r2SCAN+rVV10 predicts that Li3VO4 (space group I-42m) has a volume per atom of 10.4 Å³ per atom. Experiment gives Li3VO4 (Pmn21) a volume of 10.65 Å³/atom (diffraction).

r2SCAN+rVV10 gives a neutral vacancy on the Ca sublattice (V(Ca)) in Ca1 Te2 Tl2 (space group P-3m1) (under calcium-rich conditions) an E_f of 4.31 eV.

the study of a defect in HSE06 (with r2SCAN's lattice and size correction) gives Ge-site Ni (Ni(Ge)) in Al2 Ge1 N4 Zn1 (space group I-42m) a donor ionisation energy E_C − E_D calculated with HSE06 of 3.61 eV, an acceptor transition level of the defect above the valence band maximum (HSE06) of 1.26 eV and a HSE06 depth of the defect's deepest level from the nearer band edge of 1.26 eV.

r²SCAN gives Ag1 Sn1 Yb1(10-12) surface (space group P-6m2) a specific surface energy of 1.01 J m-2.

revTPSS predicts that breithauptite (NiSb) (space group P63/mmc) has a net magnetization of 0.00 μB/atom.

r²SCAN gives Au6 Mg2 Pd17 Ti3 (space group P4/mmm) a modulus of rigidity (G) of 58 GPa and a Young modulus of 156 GPa.

r²SCAN gives Gd1 O4 Rb2 Sc1 (space group Pbcm) a modulus of rigidity (G) of 52 GPa and a Young modulus of 131 GPa.

HSE predicts that Mg1 O5 Te2 (space group P42/nbc) has a calculated minimum direct energy gap of 4.61 eV.

NEVPT2 gives O40 Pd1 Zn38 (space group P3m1) a Ni(II) ³T2 crystal-field band energy of 0.85 eV.

HSE predicts that Na3LiP2O7 (space group C2221) has a calculated minimum direct energy gap of 7.17 eV.

r²SCAN gives Ir16ZnAl15 (space group Fm-3m) a crystallographic density D_x of 13.73 g/cm3, an energy above the convex hull of competing phases of -3 meV per atom, a crystal binding energy relative to isolated atoms of 6.30 eV per atom and a total density of states (TDOS) at E_F of 0.16 per eV per atom.

r²SCAN predicts that B1 Co5 Pd10 (space group I4) has a volume per atom of 13.6 Å³ per atom.